Crystal & Space group & System & Theory & Result & experiment \\
\hline
cubic BN (boron nitride) & F-43m & - & DFT (PBEsol) & electron band mass 0.38 m₀ & - \\
rhombohedral KLaS2 (potassium lanthanum sulfide) & R-3m & +4.5% isotropic strain within the (0001) plane & DFT-LDA & frequency of the lowest Γ-point optical mode (negative values denote imaginary frequencies) 98.07 cm-1 & - \\
alpha-potassium acid fluoride & - & - & PET-OMAD-S (machine-learned potential) & elastic modulus C44 9.91 GPa; Poisson's ratio from the Hill-averaged bulk and shear moduli 0.287; polycrystalline longitudinal sound velocity 4.369 km s⁻¹; transverse acoustic velocity v_T in polycrystalline form 2.387 km s⁻¹; Θ_D (elastic) 333.9 K & - \\
cubic AlInSi & F-43m & - & r2SCAN meta-GGA & density of states N(E) averaged over approximately E_F ± 0.2 eV 0.229 states/eV per atom; average band velocity magnitude at E_F 9.875 10⁵ m/s & - \\
trigonal HfTiCN & P3m1 & - & PET-MAD-S 1.6 (machine-learned potential) & average volume per atom 11.0 Å^3/atom & - \\
c-boron monophosphide & - & +1.2% isotropic strain within the (001) plane & GW (G0W0@PBE) & calculated direct band gap 4.127 eV & BP (F-43m): smallest direct gap = 4.25 eV (film, photo- and electroreflectance) \\
orthorhombic Ga3PSb2 & Imm2 & - & SCAN & E_f -0.22 eV per atom & - \\
cubic SnIn2 & Fm-3m & - & r2SCAN meta-GGA & average volume per atom 30.8 Å^3/atom & - \\
half-Heusler NiHfSi & - & - & vdW-DF-cx & calculated direct band gap 1.143 eV & - \\
CrB-type nickel monoboride & - & under biaxial strain of -3.6% in the (100) plane, other dimensions fixed & DFT (PBEsol) & electrical resistivity at 300 K 7.5 μΩ cm & unstrained NiB (Cmcm): resistivity = 50 μΩ cm (295 K) \\
wurtzite aluminium nitride & - & under biaxial strain of +4.5% in the (0001) plane, other dimensions fixed & DFT (PBEsol) & hole effective mass m_h* harmonically averaged over directions 0.600 m₀; total energy per atom referenced to zero strain 61.51 meV/atom; mean in-plane normal stress in the tension-positive convention 19.08 GPa & - \\
CsCl-type ZnY & - & ε_[001] = -3%, uniaxial & DFT (PBEsol) & calculated bandgap 0.00 eV & unstrained ZnY (Pm-3m): band gap = 0 eV (a metal, no gap) \\